Calculated properties

With HSE06, we obtain for MgScNi (I4mm, #107) a calculated band gap Eg of 0.00 eV.
With HISS+SOC, we obtain for TiTaPd2Si2 (Amm2, #38) (constrained to the TiTaNi2Si2 lattice) a calculated band gap Eg of 0.00 eV.
With HSE06, we obtain for Ga2AlBP4 (Amm2, #38) a calculated band gap Eg of 1.65 eV.
As measured, unstrained NiWO4 (wolframite, P2/c) has a band gap of 2.97 eV. With B1WC, we obtain for NiWO4 (P2/c) (+0.75% biaxial strain in the (010) plane) (remark: not the ground state) a calculated band gap Eg of 2.96 eV.
With LDA, we obtain for Sc2BiGaO (P4/mmm, #123) a calculated band gap Eg of 0.00 eV.
As measured, Ba2BiTaO6 (R-3) has a band gap of 3.2 eV (film, 40 nm, optical absorption). Calculations on monoclinic Ba2BiTaO6 (+3% biaxial strain parallel to (100)) with DD-RSH-CAM yield a calculated band gap Eg of 4.18 eV.
With GGA-PBEsol, we obtain for Hf4CF3 (Pm-3m, #221) a calculated band gap Eg of 0.00 eV.
With r²SCAN, we obtain for PdNi2Ga (P4/mmm, #123) (-0.8% biaxial strain parallel to (110)) a calculated band gap Eg of 0.00 eV.